Simulation summary

BaZnAsF (P4/nmm) was studied in DFT (PBEsol), where its unit-cell parameter a equals 4.203 Å and its cell parameter along the c axis equals 9.450 Å. Measurements on BaZnAsF (P4/nmm) find a = 4.238, c = 9.528 Å (tetragonal ZrCuSiAs-type, 300 K, powder XRD).
Within DFT (PBE), γ-Ge3N4 (Fd-3m) is found to have a unit-cell parameter a of 8.312 Å. In the lab, Ge3N4 (Fd-3m) shows a = 8.213 Å (powder, X-ray diffraction).
Within DFT (r2SCAN), TiTa3Nb2C3 (Cm) is found to have a unit-cell parameter a of 11.11 Å, a length of lattice vector b of 3.124 Å and a cell parameter along the c axis of 7.403 Å.
S2Se2SiSn (Pm) was studied in PBE+D3(BJ), where its unit-cell parameter a equals 5.916 Å, its length of lattice vector b equals 3.553 Å and its cell parameter along the c axis equals 6.213 Å.
A C-on-N substitution (C_{N}) (site 4 of 4) in ordered Ga0.25Al0.75N (P3m1) (25% C doping, +3% biaxial strain in the (0001) plane) was studied in DFT (PBEsol), where its unit-cell parameter a equals 3.224 Å, its cell parameter along the c axis equals 10.36 Å, its mean dopant-site bond length (CN = 4) equals 2.026 Å and its ΔV_atom/V_atom equals 4.464 %.
Cd2Ni3Sn2 (C2/m) was studied in DFT (PBE), where its unit-cell parameter a equals 12.24 Å, its length of lattice vector b equals 4.226 Å, its cell parameter along the c axis equals 5.120 Å, its ρ_calc equals 8.342 g/cc, its average nearest-neighbor distance equals 2.582 Å and its lattice angle β of the conventional cell equals 106.4 °.
Within DFT (PBEsol), a Ba-on-Sr substitution (Ba_{Sr}) in C15 Pd2Sr (25% Ba doping) is found to have a unit-cell parameter a of 7.815 Å, a mean dopant-site bond length (CN = 16) of 3.288 Å and a ΔV_atom/V_atom of 1.313 %.
CrMgO4V (Imma) was studied in DFT (PBEsol), where its unit-cell parameter a equals 5.814 Å, its length of lattice vector b equals 5.960 Å and its cell parameter along the c axis equals 8.286 Å.
A Pb-on-Ga substitution (Pb_{Ga}) (site 3 of 3) in Al2Ga3InSb6 (P3m1) (1-in-9 replacement) was studied in DFT (PBEsol), where its unit-cell parameter a equals 4.428 Å, its cell parameter along the c axis equals 21.52 Å, its mean dopant-site bond length (CN = 4) equals 2.922 Å and its ΔV_atom/V_atom equals 1.986 %.
An Al-on-Fe substitution (Al_{Fe}) (next to 8 Fe and 4 Ni) in CoFe2Ni2 (I4mm) (10% Al doping) was studied in DFT (PBEsol), where its unit-cell parameter a equals 2.441 Å, its cell parameter along the c axis equals 18.00 Å, its mean dopant-site bond length (CN = 12) equals 2.517 Å and its ΔV_atom/V_atom equals 0.507 %.
Within DFT (PBE), FeSeTe (Pmn2_1) is found to have a unit-cell parameter a of 3.759 Å, a length of lattice vector b of 5.022 Å and a cell parameter along the c axis of 6.028 Å.
Within PBE+D3(BJ), a Cl-on-S substitution (Cl_{S}) (site 6 of 7) in ordered GeS1.4Se0.6 (P3m1) (3.57% Cl doping) is found to have a unit-cell parameter a of 3.471 Å, a cell parameter along the c axis of 29.29 Å, a mean dopant-site bond length (CN = 3) of 2.624 Å and a ΔV_atom/V_atom of 0.688 %.
A Ga-on-Zn substitution (Ga_{Zn}) in PtY2Zn (P4/mmm) (10% Ga doping) was studied in DFT (r2SCAN), where its unit-cell parameter a equals 3.535 Å, its cell parameter along the c axis equals 6.993 Å, its mean dopant-site bond length (CN = 14) equals 3.285 Å and its ΔV_atom/V_atom equals -0.183 %.
Within DFT (PBE), ordered CdTe0.25Se0.75 (P-43m) is found to have a unit-cell parameter a of 6.307 Å, a ρ_calc of 5.389 g/cc, an average nearest-neighbor distance of 2.717 Å and a mean nearest-neighbour (NN) distance of tellurium for a coordination number of 4 of 2.821 Å.
Within DFT-LDA, CoFe2Ni (P4/mmm) is found to have a unit-cell parameter a of 2.855 Å and a cell parameter along the c axis of 5.194 Å.
Within DFT-LDA, a Nb-on-Ta substitution (Nb_{Ta}) (4-fold site) in tetragonal pentatantalum trisilicide (10% Nb doping) is found to have a unit-cell parameter a of 6.464 Å, a cell parameter along the c axis of 11.75 Å, a mean dopant-site bond length (CN = 4) of 2.531 Å and a ΔV_atom/V_atom of 0.106 %.
Within DFT (PBEsol), IrSi2Ti (Pmn2_1) is found to have a unit-cell parameter a of 3.921 Å, a length of lattice vector b of 5.637 Å, a cell parameter along the c axis of 5.013 Å, a ρ_calc of 8.878 g/cc, an average nearest-neighbor distance of 2.496 Å and a shortest interatomic distance d_min of 2.452 Å.
Within DFT (PBEsol), a Si-on-Sb substitution (Si_{Sb}) (site 2 of 4) in AlIn5Sb6 (Pmm2) (1-in-12 replacement) is found to have a unit-cell parameter a of 4.520 Å, a length of lattice vector b of 13.52 Å, a cell parameter along the c axis of 6.449 Å, a mean dopant-site bond length (CN = 4) of 2.541 Å and a ΔV_atom/V_atom of -2.491 %.
Within DFT (PBEsol), TiW2 (P-3m1) is found to have a unit-cell parameter a of 4.437 Å, a cell parameter along the c axis of 2.747 Å, a ρ_calc of 14.74 g/cc, an average nearest-neighbor distance of 2.708 Å and a shortest interatomic distance d_min of 2.695 Å.
Within PBE+D3(BJ), MoS2Se2W (Pm) is found to have a unit-cell parameter a of 5.560 Å, a length of lattice vector b of 3.214 Å and a cell parameter along the c axis of 12.48 Å.
Within PBE+D3(BJ), SSeW (Imm2) is found to have a unit-cell parameter a of 3.217 Å, a length of lattice vector b of 25.04 Å, a cell parameter along the c axis of 5.560 Å, a ρ_calc of 8.745 g/cc, an average nearest-neighbor distance of 2.447 Å and an average layer-to-layer distance of 6.261 Å.
ordered Ge0.5Si2.5N4 (Pm) was studied in DFT (PBE), where its unit-cell parameter a equals 7.721 Å, its length of lattice vector b equals 2.957 Å and its cell parameter along the c axis equals 7.745 Å.
A Bi-on-Si substitution (Bi_{Si}) in La3Si2 (P4/mbm) (1-in-12 replacement) was studied in DFT (PBEsol), where its unit-cell parameter a equals 7.901 Å, its cell parameter along the c axis equals 4.374 Å, its average nearest-neighbor distance at the doped site equals 2.802 Å and its ΔV_atom/V_atom equals 1.959 %.
Within PBE+D3(BJ), a P-on-S substitution (P_{S}) (site 5 of 6) in HfNbS6Sn (P3m1) (1-in-24 replacement) is found to have a unit-cell parameter a of 3.543 Å, a cell parameter along the c axis of 17.18 Å, a mean dopant-site bond length (CN = 3) of 2.483 Å and a ΔV_atom/V_atom of -0.328 %.
A Sc-on-vanadium substitution (Sc_{V}) in rock-salt vanadium monocarbide (1-in-16 replacement) was studied in DFT (r2SCAN), where its unit-cell parameter a equals 4.176 Å, its mean dopant-site bond length (CN = 6) equals 2.158 Å and its ΔV_atom/V_atom equals 1.992 %.
A Te-on-P substitution (Te_{P}) in Al2As2GaP (Cm) (25% Te doping) was studied in DFT (r2SCAN), where its unit-cell parameter a equals 13.24 Å, its length of lattice vector b equals 4.019 Å, its cell parameter along the c axis equals 5.657 Å, its mean dopant-site bond length (CN = 4) equals 2.700 Å and its ΔV_atom/V_atom equals 3.039 %.
Within DFT (PBE), In2NP (P3m1) is found to have a unit-cell parameter a of 3.879 Å, a cell parameter along the c axis of 6.442 Å, a ρ_calc of 5.432 g/cc, an average nearest-neighbor distance of 2.296 Å and a shortest interatomic distance d_min of 2.191 Å.
Within DFT (PBE), dicopper antimonide (P4/nmm) is found to have a unit-cell parameter a of 4.035 Å, a cell parameter along the c axis of 6.150 Å, a ρ_calc of 8.255 g/cc, an average nearest-neighbor distance of 2.620 Å and a shortest interatomic distance d_min of 2.598 Å. When Cu2Sb (P4/nmm) is measured, a = 3.99, c = 6.09 Å (Cu2Sb type) and the density is 8.339 g/cm³.
Within DFT (PBEsol), Ba2LaNbO6 (C2/m) is found to have a unit-cell parameter a of 10.46 Å, a length of lattice vector b of 6.048 Å, a cell parameter along the c axis of 6.141 Å, a ρ_calc of 6.295 g/cc, an average nearest-neighbor distance of 2.171 Å and a lattice angle β of the conventional cell of 125.1 °.
Within DFT (PBE), a Ru-on-Mo substitution (Ru_{Mo}) in LiMoN2 (Cm) (doped with 11.1% ruthenium, biaxially strained by +2% in the ordered crystal's own (10-10) plane) is found to have a unit-cell parameter a of 4.957 Å, a length of lattice vector b of 2.960 Å, a cell parameter along the c axis of 5.701 Å, a mean dopant-site bond length (CN = 6) of 2.090 Å and a ΔV_atom/V_atom of -0.631 %.
Within DFT (PBEsol), magnesium metasilicate (C2/m) is found to have a unit-cell parameter a of 10.69 Å, a length of lattice vector b of 2.800 Å and a cell parameter along the c axis of 6.335 Å.
Within DFT (PBE), GeSb4Te4 (P-3m1) is found to have a unit-cell parameter a of 4.332 Å and a cell parameter along the c axis of 17.64 Å.